Within r2SCAN meta-GGA, InAuPdSn (space group P3m1) is found to have a resistivity times mean free path, ρλ (in the basal plane) of 8.593 10⁻¹⁶ Ω m² and a resistivity times mean free path, ρλ (along c) of 12.30 10⁻¹⁶ Ω m².
Within DFT (PBEsol), hcp Mg (space group P63/mmc) (+3% biaxial strain in the (0001) plane, other dimensions held) is found to have a density of states within about 0.2 eV of the Fermi level of 0.445 states/eV per atom, a mean Fermi velocity of 9.304 10⁵ m/s, a Drude plasma energy (mean over directions) of 7.699 eV, a Drude plasma energy (in the basal plane) of 7.606 eV, a Drude plasma energy (along c) of 7.881 eV and a resistivity times mean free path, ρλ (mean over directions) of 9.552 10⁻¹⁶ Ω m².
BN (space group F-43m) (+2% biaxial strain in the (111) plane) was studied in GLLB-SC, where its hole mass (harmonic mean over directions) equals 0.592 m_e.
Within DFT-LDA, half-Heusler LuNiSb (space group F-43m) is found to have a volume of 19.0 Å³/atom. Experiment gives LuNiSb (F-43m) a volume of 20.04 Å³/atom (diffraction).